DFT results

We ran rev-vdW-DF2 on AlB2-type HfB2 (remark: without LO-TO splitting) and found that its highest optical phonon frequency at Γ is 805 cm⁻¹.
When ordered AlSe0.75S0.25 (space group P3m1, no. 156) is calculated with PBE+D3(BJ) (remark: without LO-TO splitting), the highest optical phonon frequency at Γ is 470 cm⁻¹.
When Na2Mn2AsBi (space group P4mm, no. 99) is calculated with MACE-MPA-0 (machine-learned potential) (remark: without LO-TO splitting), the highest optical phonon frequency at Γ is 191 cm⁻¹.
We ran PBEsol on AlBNAs (space group P3m1) (remark: without LO-TO splitting) and found that its highest optical phonon frequency at Γ is 859 cm⁻¹.
When CsCl-type BePd is calculated with PBE (remark: without LO-TO splitting), the highest optical phonon frequency at Γ is 360 cm⁻¹.
We ran PET-OMat-S (machine-learned potential) on Fe2MnPd3Ni2 (space group Amm2) (remark: not the ground state; without LO-TO splitting) and found that its highest optical phonon frequency at Γ is 245 cm⁻¹.
We ran PBE on ordered Ge0.25Si0.75 (space group P3m1, no. 156) (under uniaxial strain of +1.6% in the [0001] direction) (remark: without LO-TO splitting) and found that its highest optical phonon frequency at Γ is 477 cm⁻¹. In experiments on Ge0.25Si0.75 (diamond-type random alloy, Fd-3m), the highest zone-centre phonon is 502 cm⁻¹ (film, 300 K, Raman scattering).
When SnWO5 (space group Pm, no. 6) is calculated with PBEsol (remark: without LO-TO splitting), the highest optical phonon frequency at Γ is 877 cm⁻¹.
When Pt3Ir5Si8 (space group Cm, no. 8) is calculated with PET-OMat-S (machine-learned potential) (remark: without LO-TO splitting), the highest optical phonon frequency at Γ is 444 cm⁻¹.
We ran PBEsol on ordered Hf0.25Zr0.25Ti0.5N (space group Pmmm, no. 47) ((010) plane strained biaxially by +1.6%) (remark: without LO-TO splitting) and found that its highest optical phonon frequency at Γ is 599 cm⁻¹.
When ScAlN2 (space group P3m1) is calculated with PBE (remark: without LO-TO splitting), the highest optical phonon frequency at Γ is 654 cm⁻¹.
We ran PBE on rocksalt ZrN (+1.5% (001) biaxial strain, out-of-plane dimension fixed) (remark: without LO-TO splitting) and found that its highest optical phonon frequency at Γ is 472 cm⁻¹.